At the G0W0@r2SCAN level, beta-lithium nitride (start: r²SCAN) shows a lowest direct QP gap from one-shot GW starting from r2SCAN of 3.82 eV and a smallest vertical gap minus band gap by single-shot GW on r2SCAN orbitals of 1.03 eV.
At the G0W0@r2SCAN level, BaZrS3 in Pm-3m shows a lowest direct QP gap from one-shot GW starting from r2SCAN of 1.94 eV and a smallest vertical gap minus band gap by single-shot GW on r2SCAN orbitals of 0.43 eV. In the lab, BaZrS3 (perovskite, Pnma) shows a band gap of 1.73 eV (direct, UV-Vis and photoluminescence).
At the G0W0@r2SCAN level, tetragonal TiSnF8 in P4/mmm, no. 123 (start: r²SCAN) shows a lowest direct QP gap from one-shot GW starting from r2SCAN of 6.90 eV and a smallest vertical gap minus band gap by single-shot GW on r2SCAN orbitals of 0.12 eV.
At the G0W0@r2SCAN level, orthorhombic Li7N2Br in Cmmm, no. 65 (start: r²SCAN) shows a lowest direct QP gap from one-shot GW starting from r2SCAN of 3.39 eV and a smallest vertical gap minus band gap by single-shot GW on r2SCAN orbitals of 0.22 eV.
At the G0W0@r2SCAN level, α-gallium germanium telluride (start: r²SCAN) shows a lowest direct QP gap from one-shot GW starting from r2SCAN of 1.10 eV and a smallest vertical gap minus band gap by single-shot GW on r2SCAN orbitals of 0.00 eV.
According to G0W0@r2SCAN, rhombohedral lithium hexafluorophosphate in R-3, no. 148 (start: r²SCAN) has a lowest direct QP gap from one-shot GW starting from r2SCAN of 14.25 eV and a smallest vertical gap minus band gap by single-shot GW on r2SCAN orbitals of 0.00 eV.
According to G0W0@r2SCAN, LuAlB2O6 in C2/c has a lowest direct QP gap from one-shot GW starting from r2SCAN of 9.43 eV and a smallest vertical gap minus band gap by single-shot GW on r2SCAN orbitals of 0.16 eV.
According to G0W0@r2SCAN, tetragonal RbLi2SbS4 in I-42m, no. 121 (start: r²SCAN) has a lowest direct QP gap from one-shot GW starting from r2SCAN of 4.24 eV and a smallest vertical gap minus band gap by single-shot GW on r2SCAN orbitals of 0.02 eV.
According to G0W0@r2SCAN, rhombohedral cesium calcium chloride in R-3c, no. 167 has a lowest direct QP gap from one-shot GW starting from r2SCAN of 8.56 eV and a smallest vertical gap minus band gap by single-shot GW on r2SCAN orbitals of 0.00 eV.
At the G0W0@r2SCAN level, KPF6 in R-3 (start: r²SCAN) shows a lowest direct QP gap from one-shot GW starting from r2SCAN of 13.33 eV and a smallest vertical gap minus band gap by single-shot GW on r2SCAN orbitals of 0.00 eV.
At the G0W0@r2SCAN level, LiAl(SO4)2 in P-4 shows a lowest direct QP gap from one-shot GW starting from r2SCAN of 10.08 eV and a smallest vertical gap minus band gap by single-shot GW on r2SCAN orbitals of 0.03 eV.
According to G0W0@r2SCAN, tetragonal RbAgC2 in P4/mmm, no. 123 (start: r²SCAN) has a lowest direct QP gap from one-shot GW starting from r2SCAN of 4.83 eV and a smallest vertical gap minus band gap by single-shot GW on r2SCAN orbitals of 0.24 eV.
According to G0W0@r2SCAN, rhombohedral RbYSe2 in R-3m, no. 166 has a lowest direct QP gap from one-shot GW starting from r2SCAN of 4.36 eV and a smallest vertical gap minus band gap by single-shot GW on r2SCAN orbitals of 0.81 eV.
According to G0W0@r2SCAN, monoclinic Ti2SnS5 in P21/m, no. 11 (start: r²SCAN) has a lowest direct QP gap from one-shot GW starting from r2SCAN of 1.13 eV and a smallest vertical gap minus band gap by single-shot GW on r2SCAN orbitals of 0.05 eV.
At the G0W0@r2SCAN level, cubic strontium hafnate in Im-3, no. 204 (start: r²SCAN) shows a lowest direct QP gap from one-shot GW starting from r2SCAN of 6.36 eV and a smallest vertical gap minus band gap by single-shot GW on r2SCAN orbitals of 0.23 eV. In the lab, SrHfO3 (Pnma) shows a band gap of 6.1 eV (film, spectroscopic ellipsometry).
At the G0W0@r2SCAN level, rhombohedral ZnInGaS4 in R3m, no. 160 (start: r²SCAN) shows a lowest direct QP gap from one-shot GW starting from r2SCAN of 1.21 eV and a smallest vertical gap minus band gap by single-shot GW on r2SCAN orbitals of 0.00 eV.
At the G0W0@r2SCAN level, monoclinic Rb2SeS4 in C2/m, no. 12 shows a lowest direct QP gap from one-shot GW starting from r2SCAN of 2.93 eV and a smallest vertical gap minus band gap by single-shot GW on r2SCAN orbitals of 0.15 eV.
At the G0W0@r2SCAN level, monoclinic BSO4F in Cc, no. 9 (start: r²SCAN) shows a lowest direct QP gap from one-shot GW starting from r2SCAN of 11.02 eV and a smallest vertical gap minus band gap by single-shot GW on r2SCAN orbitals of 0.00 eV.
At the G0W0@r2SCAN level, Na3PS4 in I-43m shows a lowest direct QP gap from one-shot GW starting from r2SCAN of 4.45 eV and a smallest vertical gap minus band gap by single-shot GW on r2SCAN orbitals of 0.00 eV. In experiments on Na3PS4 (P-421c), the band gap is 4.05 eV (powder, UV-vis diffuse reflectance).
According to G0W0@r2SCAN, BiAsO4 in I41/a (start: r²SCAN) has a lowest direct QP gap from one-shot GW starting from r2SCAN of 4.92 eV and a smallest vertical gap minus band gap by single-shot GW on r2SCAN orbitals of 0.12 eV.
According to G0W0@r2SCAN, spinel Y2CdTe4 (start: r²SCAN) has a lowest direct QP gap from one-shot GW starting from r2SCAN of 1.12 eV and a smallest vertical gap minus band gap by single-shot GW on r2SCAN orbitals of 0.00 eV.
At the G0W0@r2SCAN level, cubic LiAg3I4 in P-43m, no. 215 (start: r²SCAN) shows a lowest direct QP gap from one-shot GW starting from r2SCAN of 3.52 eV and a smallest vertical gap minus band gap by single-shot GW on r2SCAN orbitals of 0.00 eV.
At the G0W0@r2SCAN level, orthorhombic cadmium germanium phosphide in Pna21, no. 33 (start: r²SCAN) shows a lowest direct QP gap from one-shot GW starting from r2SCAN of 1.88 eV and a smallest vertical gap minus band gap by single-shot GW on r2SCAN orbitals of 0.02 eV. Measurements on CdGeP2 (I-42d) find a band gap of 1.8 eV (0 K).
According to G0W0@r2SCAN, monoclinic tungsten trioxide in P21/c, no. 14 has a lowest direct QP gap from one-shot GW starting from r2SCAN of 3.29 eV and a smallest vertical gap minus band gap by single-shot GW on r2SCAN orbitals of 0.00 eV. Measurements on WO3 (monoclinic, P21/c) find a band gap of 2.8 eV.
According to G0W0@r2SCAN, triclinic PdPt2I6 in P-1, no. 2 (start: r²SCAN) has a lowest direct QP gap from one-shot GW starting from r2SCAN of 1.55 eV and a smallest vertical gap minus band gap by single-shot GW on r2SCAN orbitals of 0.15 eV.
At the G0W0@r2SCAN level, orthorhombic cadmium disulfate in P212121, no. 19 (start: r²SCAN) shows a lowest direct QP gap from one-shot GW starting from r2SCAN of 7.86 eV and a smallest vertical gap minus band gap by single-shot GW on r2SCAN orbitals of 0.00 eV.
At the G0W0@r2SCAN level, cubic Th3Ni3Bi4 in I-43d, no. 220 (start: r²SCAN) shows a lowest direct QP gap from one-shot GW starting from r2SCAN of 1.19 eV and a smallest vertical gap minus band gap by single-shot GW on r2SCAN orbitals of 0.16 eV.
At the G0W0@r2SCAN level, hexagonal BaAlBO4 in P63, no. 173 (start: r²SCAN) shows a lowest direct QP gap from one-shot GW starting from r2SCAN of 7.35 eV and a smallest vertical gap minus band gap by single-shot GW on r2SCAN orbitals of 0.12 eV.
According to G0W0@r2SCAN, tetragonal germanium disulfide in I-42d, no. 122 (start: r²SCAN) has a lowest direct QP gap from one-shot GW starting from r2SCAN of 4.27 eV and a smallest vertical gap minus band gap by single-shot GW on r2SCAN orbitals of 0.18 eV.
At the G0W0@r2SCAN level, tetragonal In4AsP3 in I-42m, no. 121 shows a lowest direct QP gap from one-shot GW starting from r2SCAN of 1.10 eV and a smallest vertical gap minus band gap by single-shot GW on r2SCAN orbitals of 0.00 eV.
According to G0W0@r2SCAN, GeI2 in Fd-3m (start: r²SCAN) has a lowest direct QP gap from one-shot GW starting from r2SCAN of 3.34 eV and a smallest vertical gap minus band gap by single-shot GW on r2SCAN orbitals of 0.13 eV. In experiments on GeI2 (P-3m1), the band gap is 2.59 eV (optical measurement).
According to G0W0@r2SCAN, tetragonal LiAlSiS4 in I-4, no. 82 has a lowest direct QP gap from one-shot GW starting from r2SCAN of 5.11 eV and a smallest vertical gap minus band gap by single-shot GW on r2SCAN orbitals of 0.03 eV.